Calculated properties

Measurements on undoped KBiS2 (R-3m) find a band gap of 1.55 eV (powder, diffuse reflectance). DFT (LDA) gives the neutral Cu interstitial (Cuᵢ) in potassium bismuth sulfide (No. 166) (calculated in a cell of 28 atoms) a calculated widest band gap in the vicinity of the Fermi level of 1.103 eV and a calculated highest occupied to lowest unoccupied eigenvalue gap of 0.000 eV.
DFT-HSE06 predicts that an ultrathin sheet of hafnium diselenide has a calculated widest band gap in the vicinity of the Fermi level of 1.164 eV and a calculated highest occupied to lowest unoccupied eigenvalue gap of 1.164 eV.
HSE06@PBE gives a neutral Se-on-S antisite in In4Se3S (P3m1) (32-atom cell) a calculated widest band gap in the vicinity of the Fermi level of 1.167 eV and a calculated highest occupied to lowest unoccupied eigenvalue gap of 1.167 eV.
PBE+D3(BJ) predicts that Ga1 In3 S2 Se2 (No. 160) has a calculated widest band gap in the vicinity of the Fermi level of 0.590 eV and a calculated highest occupied to lowest unoccupied eigenvalue gap of 0.590 eV.
WC gives neutral antisite Zr on the Hf sublattice (ZrHf) (site 1 of 2) in Hf₃ZrO₈ (hafnium zirconium oxide) (No. 25) (calculated in a cell of 24 atoms) a calculated widest band gap in the vicinity of the Fermi level of 4.216 eV and a calculated highest occupied to lowest unoccupied eigenvalue gap of 4.216 eV.
TPSS predicts that Mg-site Al (AlMg) (site 3 of 4) in Mg₂ZnO₃ (magnesium zinc oxide) (No. 156) (25% Al substitution) (remark: doubtful) has a calculated widest band gap in the vicinity of the Fermi level of 0.744 eV.
DFT-PBE predicts that a neutral Si vacancy (site 1 of 2) in GeSi3O8 (P2/m) (48-atom cell) (remark: doubtful: the moment doesn't fit the electron count, so bands are partly filled on this k-mesh) has a calculated widest band gap in the vicinity of the Fermi level of 3.851 eV and a calculated highest occupied to lowest unoccupied eigenvalue gap of 0.000 eV.
In the lab, undoped SiO2 (phase not stated) shows a band gap of 9.0 eV (indirect). PBE0@PBE gives a neutral Si vacancy defect (VSi) in silicon dioxide (No. 140) (calculated in a cell of 24 atoms) a calculated widest band gap in the vicinity of the Fermi level of 4.106 eV, a calculated highest occupied to lowest unoccupied eigenvalue gap of 1.821 eV, a total spin magnetic moment of the cell of 4 Bohr magnetons and a maximum local spin moment of 0.539 Bohr magnetons.